First-principles data

crystal  space group  case  theory  result  lab value
orthorhombic BaO7Si2Zn2  #63  substitutional mercury on the zinc site, with 25% mercury  HSE06  calculated largest energy gap near the Fermi level 4.330 eV; calculated energy gap between occupied and unoccupied states 4.330 eV  -
trigonal ordered Cd0.25Zn0.75S0.625Se0.375  #156  neutral antisite sulfur on the selenium sublattice (next to 4 Cd), supercell of 48 atoms  MN12-SX  calculated largest energy gap near the Fermi level 2.007 eV; calculated energy gap between occupied and unoccupied states 2.007 eV  -
trigonal ordered In0.125Ga0.875Te0.375Se0.625  #156  neutral antisite tellurium on the selenium sublattice (site 1 of 5), supercell of 48 atoms  r2SCAN+D3(BJ)  calculated largest energy gap near the Fermi level 0.664 eV; calculated energy gap between occupied and unoccupied states 0.664 eV  -
orthorhombic NbO8Ti2V  #71  -  r2SCAN  calculated largest energy gap near the Fermi level 1.025 eV; calculated energy gap between occupied and unoccupied states 0.265 eV  -
Gd2SCl4  C2/c  neutral Cl vacancy (next to 2 Gd), 28-atom cell  HSE06  calculated largest energy gap near the Fermi level 3.665 eV; calculated energy gap between occupied and unoccupied states 0.502 eV; total spin magnetic moment of the cell 57 Bohr magnetons; largest local spin magnetic moment μ_spin 7.143 Bohr magnetons  -
SnGe2Si3N8  R3m  -  CAM-B3LYP+SOC  calculated largest energy gap near the Fermi level 6.912 eV; calculated energy gap between occupied and unoccupied states 6.912 eV  -
orthorhombic HfSr2Te4  #55  -  r2SCAN  calculated largest energy gap near the Fermi level 0.737 eV; calculated energy gap between occupied and unoccupied states 0.737 eV  -
monoclinic O5Y2Zr  #15  neutral oxygen vacancy (site 2 of 3), supercell of 32 atoms  r2SCAN  calculated largest energy gap near the Fermi level 3.203 eV; calculated energy gap between occupied and unoccupied states 1.175 eV  -
GaAl3PAs3  Pmm2  In substituting for Ga, 1 in 4  PBEsol0  calculated largest energy gap near the Fermi level 2.594 eV; calculated energy gap between occupied and unoccupied states 2.594 eV  -
rhombohedral AlLaO3  -  substitutional hafnium on the aluminum site, substituted fraction x = 1/8  r2SCAN  calculated largest energy gap near the Fermi level 4.476 eV; calculated energy gap between occupied and unoccupied states 0.000 eV  undoped AlLaO3 (perovskite, R-3c): band gap = 5.6 eV
triclinic CaNa2O7P2  #2  substitutional antimony on the phosphorus site (site 2 of 2), substituted fraction x = 1/8  HSE06  calculated largest energy gap near the Fermi level 5.568 eV; calculated energy gap between occupied and unoccupied states 5.568 eV  -
triclinic Li4O5W  #2  -  HSE06  calculated largest energy gap near the Fermi level 5.080 eV; calculated energy gap between occupied and unoccupied states 5.080 eV  band gap = 4.12 eV (powder, UV-Vis diffuse reflectance)
monoclinic Hf2Mg3N6Ti  #12  -  HSE06  calculated largest energy gap near the Fermi level 1.756 eV; calculated energy gap between occupied and unoccupied states 1.756 eV  -
chalcopyrite ZnGeP2  I-42d  -  SCAN+rVV10  calculated largest energy gap near the Fermi level 1.409 eV; calculated energy gap between occupied and unoccupied states 1.409 eV  band gap = 2.2 eV (chalcopyrite, 298 K)
tetragonal As3CsMg4  #123  neutral cesium vacancy, supercell of 32 atoms  TASK  calculated largest energy gap near the Fermi level 2.336 eV; calculated energy gap between occupied and unoccupied states 0.000 eV  -
orthorhombic ordered In0.5Ga0.125Al0.375Sb  #42  neutral antisite indium on the aluminum sublattice (site 1 of 2), supercell of 32 atoms  HSE06  calculated largest energy gap near the Fermi level 0.897 eV; calculated energy gap between occupied and unoccupied states 0.897 eV  -